Computed values

Calculations on manganese(II) tungstate (Cmcm) with hybrid DFT (HSE06) yield a maximum absolute local magnetic moment on Mn (atomic-sphere integration) of 4.21 μB. When MnWO4 (wolframite, monoclinic P2/c) is measured, the ordered moment is 4.5 μB (for Mn, 9 K, neutron diffraction).
Calculations on MnFeNi4 (C2/m) with DFT (r2SCAN) yield a D(EF) of 0.59 per eV per atom.
Calculations on K3NpF8 (I4/mmm) with DFT (r2SCAN) yield an E(VB) − E(VB−1) in the spin channel of the valence-band maximum of 0.00 eV and a magnitude of the VBM offset between spin channels of 1.65 eV.
Calculations on the 121Sb Mössbauer resonance in Sr2YRh4Sb3 (P-4m2) with DFT (r2SCAN) yield a ⟨δ⟩ relative to InSb of 2.03 mm/s.